DFT results

Compound & Symmetry & Case & measured & Method & Remark & Result \\
\hline
rock-salt VN & Fm-3m, No. 225 & - & band gap = 0 eV (NaCl type, a metal, no gap) & r²SCANh & - & theoretical electronic band gap 0.91 eV \\
hcp Y & P6$_3$/mmc, No. 194 & - & a = 3.67 Å (hcp, 298 K) & DFT (PBE) & - & lattice constant a 3.657 Å; c-axis length 5.676 Å \\
hexagonal Sc$_2$Al & P6$_3$/mmc, No. 194 & - & - & LAK & - & formation energy per atom -0.37 eV per atom \\
vacancy-ordered double perovskite Cs$_2$TeI$_6$ & - & - & optical gap = 1.52 eV (optical) & r²SCANh & - & theoretical electronic band gap 2.00 eV \\
tetragonal Li$_2$B$_4$O$_7$ & I4$_1$cd, No. 110 & - & - & DFT-LDA & - & optical dielectric constant 2.69 \\
orthorhombic SmBiW$_2$O$_9$ & Pnma, No. 62 & - & volume = 14.09 Å³/atom (293 K, diffraction) & HSE06+D3 & - & volume 13.8 Å3/atom \\
tetragonal CuAlTe$_2$ & I-42d, No. 122 & - & band gap = 2.06 eV (approximate) & PBE0 & - & theoretical E$_g$^dir 2.86 eV \\
cubic BaB$_6$ & Pm-3m, No. 221 & - & - & r²SCAN0 & - & elastic stiffness coefficient c$_{33}$ 414 GPa; elastic stiffness coefficient c$_{44}$ 120 GPa; elastic stiffness coefficient c$_{66}$ 120 GPa \\
LiClO4 & Pnma & - & volume = 11.91 Å³/atom (173 K, diffraction) & SCAN & - & volume 11.6 Å3/atom \\
alpha-NaFeO2-type KBiSe$_2$ & - & - & volume = 30.22 Å³/atom (298 K, diffraction) & PBE0 & - & volume 30.4 Å3/atom \\
hexagonal FeGe & P6/mmm & - & FeGe (P213): volume = 12.89 Å³/atom (diffraction) & DFT (PBEsol) & - & volume 13.8 Å3/atom \\
CsCdAuS2 & Cmme & - & a = 6.583, b = 14.055, c = 6.037 Å (diffraction, on the paper's own axes) & r²SCAN+D3 & - & lattice constant a 6.558 Å; unit-cell edge length b 13.987 Å; c-axis length 6.060 Å \\
C15 Laves phase CeIr$_2$ & - & - & a = 7.571 Å (C15 Cu2Mg type) & vdW-DF3-opt2 & - & lattice constant a 7.578 Å \\
lawrencite (FeCl2) & R-3m & - & a = 3.593, c = 17.58 Å (lawrencite, 298 K, X-ray diffraction) & revTPSS & it relaxed far from the starting structure & lattice constant a 3.506 Å; c-axis length 22.305 Å \\
m-GaTe & - & geometry from r2SCAN plus rVV10 nonlocal correlation & band gap = 1.7 eV (monoclinic) & an optimally tuned hybrid with spin-orbit coupling & - & theoretical electronic band gap 1.83 eV \\
L12 Ni$_3$Al & - & - & a = 3.56 Å & vdW-DF2 & - & lattice constant a 3.644 Å \\